First-principles data

1. cubic Mg2GeSe4 (space group Fd-3m, cubic): PBE0 average volume per atom 23 Å^3/atom
2. Na2InSbI5Br (space group P1): r2SCAN meta-GGA enthalpy of formation -1.0 eV/atom
3. monoclinic ordered Nb0.4Ta0.6 (space group C2/m, monoclinic): PET-OMat-S (machine-learned potential) Voigt–Reuss–Hill shear modulus 25.80 GPa, E_VRH 73.83 GPa, Poisson's ratio νH in the Hill approximation 0.431, polycrystalline longitudinal sound velocity 4.005 km s⁻¹, S-wave velocity of the polycrystalline material 1.397 km s⁻¹, θD from the mean sound velocity 179.4 K
4. trigonal Li3Te2 (space group P-3m1, trigonal): r2SCAN+D4 DOS within ~0.2 eV of EF 0.590 states/eV per atom
5. monoclinic LiAuP2 (space group C2/m, monoclinic): r2SCANh theoretical min. direct gap 2.144 eV
6. orthorhombic TaPtAl (space group Imma, orthorhombic): PET-OMat-S (machine-learned potential) average volume per atom 16 Å^3/atom
7. NbMoPtAl5 (space group Pmm2): GGA-PBEsol (remark: without LO-TO splitting) highest phonon wavenumber at q = 0 (without LO–TO splitting) 384 1/cm
8. tetragonal HfNbSn (space group I4/mmm, tetragonal): HSE06 hybrid DFT incompressibility 138 GPa
9. monoclinic CaMgScWO6 (space group Cm, monoclinic): GGA-PBEsol average volume per atom 11 Å^3/atom
10. rhombohedral NaZr2BiTe2 (space group R-3m, rhombohedral): MACE-MPA-0 (machine-learned potential) (remark: without LO-TO splitting) highest phonon wavenumber at q = 0 (without LO–TO splitting) 183 1/cm
11. tetragonal SrMg4 (space group I4/m, tetragonal): AM05 DOS within ~0.2 eV of EF 0.494 states/eV per atom
12. rhombohedral NaScBi2O6 (space group R3, rhombohedral): GGA-PBEsol (remark: doubtful) static εr 22
13. Mg2B2C (space group C2/m): RPA@r2SCAN (remark: doubtful: it includes the strain energy of another functional's geometry) enthalpy of formation 0.3 eV/atom
14. BaLaAgS3 (space group Cmcm), -3% uniaxial strain along [001]: r2SCAN+SOC strain energy per atom 5.829 meV per atom, axial stress under uniaxial loading (tensile positive) -2.387 GPa
15. rhombohedral GeBi2Te4 (space group R-3m, rhombohedral), at a pressure of 1.5 GPa: DFT-LDA average volume per atom 30 Å^3/atom; vs experiment: GeBi2Te4 (R-3m) at ambient pressure: volume 29.61 Å³/atom (diffraction)
16. Ta2TiSiC4 (space group P3m1): GGA-PBEsol DOS within ~0.2 eV of EF 0.444 states/eV per atom, Voigt–Reuss–Hill shear modulus 75.36 GPa, E_VRH 201.0 GPa, elastic stiffness coefficient c11 321.3 GPa, elastic stiffness coefficient c12 128.3 GPa, elastic stiffness coefficient c13 142.3 GPa
17. cubic CaAuAgIn (space group F-43m, cubic): LDA (VWN) DOS within ~0.2 eV of EF 0.409 states/eV per atom, average band velocity magnitude at EF 8.719 10⁵ m/s
18. wurtzite MnTe (space group P63mc): r2SCAN+rVV10 (remark: not the ground state) maximum local spin moment 4.628 μB; vs experiment: MnTe (NiAs type, P63/mmc): ordered moment 5 μB (for Mn)
19. rhombohedral GeI2 (space group R-3m, rhombohedral): DFT-LDA average volume per atom 33 Å^3/atom; vs experiment: GeI2 (P-6m2): volume 32.94 Å³/atom (diffraction)
20. trigonal SrMgAg2In2 (space group P-3m1, trigonal): PET-MAD-S 1.6 (machine-learned potential) elastic stiffness coefficient c44 12.36 GPa, Poisson's ratio νH in the Hill approximation 0.325, polycrystalline longitudinal sound velocity 3.383 km s⁻¹, S-wave velocity of the polycrystalline material 1.724 km s⁻¹, θD from the mean sound velocity 197.8 K
21. WN (space group Pm-3m): r2SCAN meta-GGA dimensionless electron–phonon coupling λel-ph 0.562, conduction-electron mean free path at 300 K 6.463 nm
22. rhombohedral Al4BP5 (space group R3m, rhombohedral), at the lattice parameters of Al4BAs5: GGA-PBEsol (remark: without LO-TO splitting) highest phonon wavenumber at q = 0 (without LO–TO splitting) 648 1/cm
23. orthorhombic TiVWCo (space group Imm2, orthorhombic): HSEsol theoretical bandgap 0.0 eV
24. trigonal Sc2AgGa3 (space group P3m1, trigonal): GGA-PBEsol (remark: without LO-TO splitting) highest phonon wavenumber at q = 0 (without LO–TO splitting) 241 1/cm